Calculated properties

rhombohedral Sc2InS (space group R3m) | PBEsol | theoretical bandgap: 0.00 eV
rhombohedral Sr2YAsO6 (space group R-3), neutral lithium at an interstitial site, 30 atoms per supercell | r2SCAN+D3(BJ) | total spin magnetic moment of the cell: 1 μB | largest on-site spin moment: 0.240 μB
Pt2Sn3 (space group R-3c), (10-11) surface, 11.1 Å film | LDA (remark: doubtful) | near-Fermi-level density of states (DOS, window half-width ≈ 0.2 eV): 0.541 states/eV per atom
trigonal Nd2O2S (space group P-3m1) | PET-OMat-S (machine-learned potential) | mean atomic volume: 18.8 Å³ per atom; vs lab value: volume = 18.31 Å³/atom (diffraction)